Simulation summary

- Tl2PbZrS4 (C2/c): DD-r2SCANH with spin-orbit coupling excess of the least direct gap over the band gap by DD-r2SCANH 0.92 eV
- WP2 (C2/m): r2SCANh magnetic moment 0.0 μB/atom
- GaIrV2O8 (C2/m), (201)-oriented surface, on: cation: r2SCAN+U adsorption energy of H2O on a metal or metalloid ion -0.89 eV, adsorption energy of NH3 on a metal or metalloid ion -1.30 eV, adsorption energy of H2O on a metal or metalloid ion less that of NH3 0.41 eV
- Sb2TeSe2 (R3m): r2SCAN+rVV10 volume 29 Å³/atom [experiment: volume = 28.79 Å³/atom (diffraction)]
- Be15PtSe16 (C2/m): r2SCANh formation energy -0.4 eV/atom
- SnB2O4 (R-3): r2SCAN bulk modulus 13 GPa
- Ba31O30(OH)Br (Cm): PBE0 magnetic moment 0.0 μB/atom
- SrGa2(SeO3)4 (P-1): r2SCAN magnetic moment 0.0 μB/atom
- NiIn3V4O16 (P-1), element: O, face: (0 1 1): r2SCAN+U energy of a vacancy of O in a face -0.04 eV
- hexagonal WSi2, (0001)-oriented surface: RPBE adsorption energy of whole N2 in RPBE -0.77 eV
- gamma-LiFeO2 (I41/amd): r2SCAN+U bulk modulus 140 GPa [experiment: LiFeO2 (disordered rock salt, Fm-3m): bulk modulus = 152.8 GPa (300 K, synchrotron powder XRD)]
- BaCaSn2 (Pmmn), (001)-oriented surface: r2SCAN surface energy 0.3 J/m2
- Ti2SnSeS4 (P21/c): r2SCAN+rVV10 formation energy -1.2 eV/atom
- La3Ga2CrO9 (P212121): r2SCAN largest atomic moment 2.35 μB, magnetisation 0.00 T, lead of parallel spins over the best other order -27 meV per magnetic atom
- Ta3Pd4 (P4/mmm): r2SCAN formation energy -0.4 eV/atom
- GaSbTe (Pnma), (100)-oriented surface: r2SCAN surface energy 0.4 J/m2
- PrPa2O6 (P-3m1): r2SCAN volume 14 Å³/atom
- Li2ThI6 (P-31c): r2SCAN+rVV10 density 5.05 g/cm³, energy above competing phases 26 meV/atom, cohesive energy 3.40 eV/atom
- Co3Sb (Cmcm): r2SCAN volume 14 Å³/atom
- ErPt5Al2 (I4/mmm): r2SCAN formation energy -1.2 eV/atom
- CaW3N6 (P63/mcm): r2SCAN (remark: the magnetic order is undecided) largest atomic moment 0.11 μB, magnetisation 0.13 T, size of the spin polarisation at Fermi level 36 %, lead of parallel spins over the best other order 2 meV per magnetic atom
- MnHfO4(AsO4) (P21/m): r2SCAN+rVV10 volume 16 Å³/atom
- AcAl2 (Fd-3m), (100)-oriented surface: r2SCAN work function 2.9 eV
- MgV4O8 (Imm2), (110) surface: the study of adsorption in HSE06 (starting from r2SCAN's structures) adsorption energy of OH by HSE06 0.23 eV